Formula; Symmetry; System; observed; Method; Remark; Result
HfPtGa; P-6m2; -; -; SCAN+rVV10; -; formation energy -1.1 eV per atom
ordered BeZnSe1.5Te0.5; R3m; -; -; PET-MAD-S 1.6 (machine-learned potential); -; lowest optical phonon at the zone centre (negative if imaginary) 44.19 cm⁻¹
Li2TlAsO4; I-42m; -; -; SevenNet-0 (machine-learned potential); -; bulk modulus 44 GPa
Zr4CN; Cmmm; under biaxial strain of +1% in the (010) plane; -; DFT-PBEsol; without LO-TO splitting; highest zone-center phonon frequency 593 cm⁻¹
Rb3GaF6; P-1; -; -; PET-MAD-S 1.6+D3(BJ) (machine-learned potential); -; bulk modulus 41 GPa
MoGeP; P4/nmm; -; -; revTPSS; doubtful: it includes the strain energy of another functional's geometry; formation energy -0.2 eV per atom
cubic Zr2C; -; -; -; DFT-PBEsol; -; density of states within about 0.4 eV of the Fermi level 0.462 states/eV per atom
Zn6TiO8; Fm-3m; +0.75% uniaxial strain along [111]; -; r2SCAN+D3(BJ)-ATM; -; "mean electronic relative permittivity 4.709; long-wavelength refractive index (mean over directions) 2.170; birefringence (extraordinary less ordinary index) 0.008"
Ca2PdNiZn; Imm2; pressurized to 5 GPa; -; r2SCAN-L; -; volume 19 Å³ per atom
Sn2Ge3S2Te3; Cm; +1% uniaxial strain along [100]; -; PET-MAD-S 1.6 (machine-learned potential); -; lowest optical phonon at the zone centre (negative if imaginary) 37.04 cm⁻¹
2H-WS2; -; -; highest zone-centre phonon 438 cm⁻¹ (at 300 K, by infrared reflectance, on a pressed pellet); BEEF-vdW; without LO-TO splitting; highest zone-center phonon frequency 426 cm⁻¹
GaTeH; P-1; -; -; DFT (LDA); -; volume 23 Å³ per atom
Co10TiAl; Imm2; -; -; DFT-PBEsol; -; volume 11 Å³ per atom
Ge2Sb2S2Te3; R3m; -; -; r2SCAN+rVV10; -; lowest optical phonon at the zone centre (negative if imaginary) 29.37 cm⁻¹
VTaGe4; C2/m; -; -; DFT-r2SCAN; -; density of states within about 0.2 eV of the Fermi level 0.336 states/eV per atom
BaNi2Cd; R-3m; -; -; DFT-HSE06; -; formation energy 0.0 eV per atom
PbCl2; P21/m; (100) in-plane biaxial strain of +1.5%, no out-of-plane cell relaxation; unstrained PbCl2 (orthorhombic, Pnma): band gap 4.88 eV (298 K); WC; -; calculated band gap 3.3 eV
ZrCu2Ga; P63/mmc; -; -; MACE-MPA-0 (machine-learned potential); -; volume 16 Å³ per atom
ordered Sc2S0.5Se2.5; C2/m; -; -; DFT-PBEsol; -; volume 23 Å³ per atom
CaInAlCl5F; P1; -; -; DFT-r2SCAN; -; volume 26 Å³ per atom
MoZr2Se3Te3; Cm; -; -; DFT (LDA); not the ground state; net magnetic moment 0.1 μB per atom
Ba4ZnAl; P4/mmm; -; -; DFT-r2SCAN; -; "resistivity from phonons at 300 K (in the basal plane) 35.75 μΩ cm; resistivity from phonons at 300 K (along c) 104.7 μΩ cm; electron-phonon coupling constant λ 0.318; electrons' mean free path at 300 K 6.316 nm"
ordered RbAgSe0.5Te0.5; P-6m2; under biaxial strain of -3% in the (10-10) plane; -; AM05; -; calculated band gap 0.0 eV
BaY2O4; Cmcm; -; -; DFT-PBEsol; doubtful; hole mass (harmonic mean over directions) 2.574 m_e
Hg4ZnS3Se2; R3m; -; -; Stillinger-Weber (force field); -; bulk modulus 66 GPa
hcp Cd; P63/mmc; -0.75% uniaxial strain along [11-20]; -; DFT-r2SCAN; doubtful; mean Fermi velocity 12.64 10⁵ m/s
HfS2; Pca21; -; HfS2 (phase not stated): band gap 2.0 eV (bulk); DFT-HSE06; -; calculated band gap 2.0 eV
ferroelectric LiNbO3; R3c; -; smallest direct gap 3.8 eV (single crystal, optical absorption); HISS; -; calculated smallest direct gap 5.885 eV
Li3ClI2; Imm2; under biaxial strain of -0.75% in the (001) plane; -; DFT-PBEsol; -; volume 27 Å³ per atom
InGa2Al3N6; P3m1; -; -; DFT-r2SCAN; -; static dielectric constant 9
LiSn2I5; C2; +1% uniaxial strain along [100]; -; mBEEF; -; calculated smallest direct gap 1.762 eV
AlSiTe; R-3m; -; -; HLE17; -; mean electron effective mass 0.19 electron masses